First-principles data

Ta<sub>2</sub>O<sub>5</sub> (Cmmm), substitutional iron impurity at the tantalum site, substituted fraction x = 1/8 by HSE06 => computed width of the largest electronic gap close to E<sub>F</sub> 1.321 eV, computed highest occupied to lowest unoccupied eigenvalue gap 1.321 eV, total spin magnetic moment of the cell 3 Bohr magnetons, largest single-site spin moment (m<sub>max</sub>) 2.380 Bohr magnetons; vs experiment: undoped Ta2O5 (Amm2): band gap 4.0 eV (powder, diffuse reflectance)
Sc<sub>8</sub>In<sub>2</sub>AlGa (Imm2) by r2SCAN => ρ<sub>calc</sub> 4.324 g cm⁻³, mean nearest-neighbour (NN) spacing 2.911 Å, cell parameter a 4.944 Å, b 12.45 Å, length of lattice vector c 8.559 Å, average distance from Al to its 11 nearest neighbors 3.112 Å